Calculated properties

Crystal; Symmetry; Case; Functional; Remark; Result; observed
Cs2UO2Br4; C2/m; -; PBEsol; -; ΔHf -2.15 eV per atom; -
Sb2S2Se; R-3m; -; r²SCAN+D3(BJ); -; computed energy band gap 0.64 eV; Sb2S2Se (alloy, Pnma): band gap = 1.42 eV (film, optical transmission)
CaSc2Pt3; P4/mmm; -; LAK; -; D(E) averaged from about 0.2 eV below to about 0.2 eV above EF 0.512 states/eV per atom; -
C6H4BBrO2; C2/c; -2.25% biaxial (001) strain at constant perpendicular cell length; TASK; doubtful; orientationally averaged effective hole mass (harmonic average) 3.311 m0; -